Computed values

Crystal & Space group & System & Theory & Remark & Result & observed \\
\hline
MoCoSi4 & R-3m & - & DFT (PBE) & - & density of states within about 0.2 eV of the Fermi energy 0.412 states/eV per atom & - \\
cupric oxide (CuO) & P4_2/mmc & - & DFT (PBE) & - & density of states within about 0.2 eV of the Fermi energy 0.564 states/eV per atom; Fermi-surface average of vF 2.918 10⁵ m/s; VRH shear modulus G 16.35 GPa; polycrystalline Young's modulus (Hill) 47.23 GPa; elastic constant C11 193.8 GPa; elastic constant C12 74.60 GPa & CuO (C2/c): shear modulus = 47 GPa (polycrystal, measured elastic data extrapolated to full density), Young's modulus = 125 GPa (polycrystal, measured elastic data extrapolated to full density) \\
Si2CGe & P-4m2 & - & GFN1-xTB (tight binding) & - & density of states within about 0.2 eV of the Fermi energy 0.102 states/eV per atom & - \\
Hf2Nb2CrC5 & R3m & - & DFT (PBE) & - & density of states within about 0.2 eV of the Fermi energy 0.407 states/eV per atom; spin polarisation in the vicinity of the Fermi level 22.97 %; largest single-site spin moment (m_max) 1.752 μB & - \\
Co3Mo3Ta2 & Amm2 & - & DFT (PBEsol) & - & density of states within about 0.2 eV of the Fermi energy 1.232 states/eV per atom & - \\
ordered TiSi0.5Ge0.5 & Pmmm & ε_biax = +3% in the (001) plane, all other strains zero & PBE+SOC & - & density of states within about 0.2 eV of the Fermi energy 0.625 states/eV per atom & - \\
Al7Ni & P-6m2 & - & DFT (PBE) & - & density of states within about 0.2 eV of the Fermi energy 0.391 states/eV per atom & - \\
Sn3Th & Pm-3m & lattice parameters set to ThRh3 values & r2SCAN+SOC & doubtful & density of states within about 0.2 eV of the Fermi energy 0.575 states/eV per atom; Fermi-surface average of vF 6.356 10⁵ m/s & - \\